β-PtO2 (Pnnm) by HSE06 => calculated band gap 2.04 eV; vs experimental value: PtO2 (P-3m1): band gap = 1.3 eV (film, optical)
ilmenite-type calcium metastannate by r²SCAN+rVV10 => calculated band gap 3.79 eV; vs experimental value: band gap = 4.4 eV (powder, optical absorption)
Y$_{6}$WO$_{12}$ (R$\bar{3}$, #148) by HSEsol => calculated band gap 4.64 eV
Sc$_{3}$TeS (P2$_{1}$/m, #11) by HSE06 => calculated band gap 0.00 eV
Zr$_{2}$CuGa$_{3}$ (Cm, #8) by r²SCAN => calculated band gap 0.00 eV
GaMoO$_{3}$ (C2/c, #15) by r²SCAN+U => calculated band gap 2.21 eV
M-gadolinium orthoniobate by r²SCAN => calculated band gap 4.14 eV; vs experimental value: band gap = 4.93 eV (monoclinic fergusonite, powder, UV-vis diffuse reflectance)
RaMn$_{2}$As$_{2}$ (I4/mmm, #139) by HSE06 => calculated band gap 1.14 eV
Zn$_{7}$Be$_{8}$RhS$_{16}$ (P1, #1) by HSE06 => calculated band gap 1.74 eV
La$_{24}$ScIn$_{7}$O$_{48}$ (Cm, #8) by r²SCANh => calculated band gap 4.21 eV
Sm$_{2}$Ta$_{2}$O$_{7}$Cl$_{2}$ (C2/m, #12) by HSE06 (remark: 4f levels left out) => calculated band gap 4.67 eV
Bi3SbS6 (P21/m) by DD-RSH-CAM with spin-orbit coupling => calculated band gap 1.21 eV